DFT results

Within r2SCAN+rVV10, Li3SbS4 [P-43m] is found to have a calculated band gap of 2.97 eV.
CuAlS2 [Pmc21] was studied in HSE, where its calculated band gap equals 2.97 eV. In experiments on CuAlS2 (chalcopyrite), the band gap is 3.5 eV (approximate).
Within r2SCAN+rVV10, ZrMoRu2 [No. 139] is found to have a density of 10.21 g/cm³, an energy above competing phases of 272 meV/atom, a cohesive energy of 6.44 eV/atom and a states at Fermi level of 1.22 per eV per atom.
Within r²SCAN, Ru2AuAl3 [No. 65] is found to have a density of 9.57 g/cm³, an energy above competing phases of -15 meV/atom, a cohesive energy of 5.17 eV/atom and a states at Fermi level of 0.17 per eV per atom.
Within r2SCAN+rVV10, the (100) surface of CsCuH2S2 [P21/c] (remark: perhaps lowered by a distortion) is found to have a surface energy of 0.17 J/m2.
wurtzite LaN [No. 186] was studied in r2SCAN+rVV10, where its volume equals 21.6 Å³/atom. When LaN (Fm-3m) is measured, the volume is 18.30 Å³/atom (diffraction).
Within r²SCAN, the (101) surface of YPd2Ga [Pnma] is found to have a surface energy of 1.28 J/m2.
Within LDA, PbTiO3 [No. 99] is found to have a calculated least direct gap of 1.92 eV.
Within VASP (PBEsol), InP, doped with 10^17.05 cm⁻³ Mg, grown at 800 °C with anion share 0.7 is found to have a log10 of the holes per cm³ of 17.03, a log10 of the compensating charge per cm³ of 14.7 and a supersaturation of -0.449 eV.
Within VASP (LAK), Al3InAs3Sb/AlGa3Sb4 (cation first, ε = +0% in AlGa3Sb4) (remark: positive if it keeps its carrier in the second material) is found to have a valence band offset of 0.563 eV and a conduction band offset of -0.269 eV.
β-ZrNCl was studied in evGW0 from PBE, where its least direct gap by evGW0 equals 3.39 eV. Experiment gives it a smallest direct gap of 3.4 eV (at an unstated temperature, by optical absorption).
Within r²SCAN, Hf2N2Te [No. 164] is found to have a formation energy of -1.63 eV/atom.
Within r²SCAN, the (10-10) surface of Zr5Al4 [P63/mcm] is found to have a surface energy of 1.78 J/m2.
Within HSE, RbLiWO4 [I-4] is found to have a calculated band gap of 6.50 eV.
Within r²SCAN, LaTaO4 [No. 88] is found to have a volume of 14.1 Å³/atom. When LaTaO4 (Cmc21) is measured, the volume is 13.72 Å³/atom (diffraction).
DyIr3B2 [No. 191] was studied in r²SCAN, where its density equals 15.79 g/cm³, its energy above competing phases equals 6 meV/atom and its states at Fermi level equals 0.30 per eV per atom.
InAs/In2PAs (cation first, ε = +1% in In2PAs) was studied in GGA-PBEsol, where its size of the barrier's strain equals 0.734 %.
Within r2SCAN+rVV10, Mg2PtTe [No. 166] is found to have a density of 7.01 g/cm³, an energy above competing phases of 450 meV/atom, a cohesive energy of 3.57 eV/atom and a states at Fermi level of 0.24 per eV per atom.
Within r²SCAN, LaScGe [I4/mmm] (remark: the magnetic order is undecided) is found to have a largest atomic moment of 0.26 μB, a magnetisation of 0.15 T, a size of the spin polarisation at Fermi level of 61 % and a lead of parallel spins over the best other order of 4 meV per magnetic atom.
ZnSnP14 [No. 62] was studied in r²SCAN, where its calculated band gap equals 1.43 eV. Experiment gives it a band gap of 1.6 eV.
rock-salt ZnO [Fm-3m] was studied in r²SCAN, where its density equals 6.96 g/cm³, its energy above competing phases equals 103 meV/atom and its cohesive energy equals 3.69 eV/atom. Experimentally, it has a density of 6.91 g/cm³ (rock salt). Experimentally, ZnO (P63mc) has a cohesive energy of 174 kcal/mol.
Within HSE (33% exchange) defect energies with mass action, CdTe with 8% MgTe, doped with 10^17 cm⁻³ Li, grown at 1000 °C with anion share 0.65 is found to have a log10 of the holes per cm³ of 17.20, a log10 of the solubility per cm³ of 21.21 and a supersaturation of -1.07 eV.
the NV⁻ center in 3C-SiC with three Sn cap atoms under (−2, −2, +2)% strain was studied in ΔSCF r2SCAN with Berry-phase dipoles, where its Stark dipole along z equals 1.04 D.
GaN, doped with 10^18 cm⁻³ Mg, grown at 1050 °C with anion share 1 was studied in our DFT code (r2SCAN), where its Fermi level at 300 K equals 0.171 eV and its acceptor level equals 0.218 eV.
Within r2SCAN+rVV10, the (01-11) surface of SrAl2Ge2 [P-3m1] is found to have a work function of 3.43 eV.
Within VASP (mBJ), 1e15 cm⁻³ doped Al3InAsP3 of thickness 0.7 µm (remark: an upper limit) is found to have a log10 of the tunnelling current at breakdown of -20 A/cm².
Within GGA-PBE, the (111) surface of SrLaIr [F-43m] is found to have a surface energy of 0.52 J/m2.
Within a Pourbaix diagram (r2SCAN, with tabulated energies of ions and oxides), CoB [No. 63] (pH: 7) is found to have a driving force to decompose in water at pH 7 and 1.23 V of 4.48 eV per atom, a share of its atoms other than O and H that dissolve or leave as gas at pH 7 and 1.23 V of 50 % and a volume of the solids with oxygen that it turns into at pH 7 and 1.23 V, over its own of 2.0.
NaLi2Sb [Fm-3m] was studied in r2SCAN+rVV10, where its density equals 3.38 g/cm³, its energy above competing phases equals -15 meV/atom and its cohesive energy equals 2.49 eV/atom.
Within PET-MAD corrected by r2SCAN+rVV10, by classical dynamics, NaCaScBr6 [No. 43] (element: Na, temperature: 600, vacancies: 2) is found to have an activation energy of Na's diffusion with 2% of its sites empty, in dynamics under a potential corrected by DFT of 0.33 eV.
Within VASP (PBEsol with hybrid band edges), Li-doped (10^16.12 cm⁻³) ZnTe alloyed with 15% ZnSe and grown at 720 °C with an anion share of 0.9 is found to have a log10 of the holes per cm³ of 16.58, a log10 of the compensating charge per cm³ of 14.12, a log10 of the solubility per cm³ of 20.42 and a supersaturation of -0.897 eV.
Within r2SCAN+rVV10, PbHfF8 [No. 119] is found to have a volume of 12.3 Å³/atom.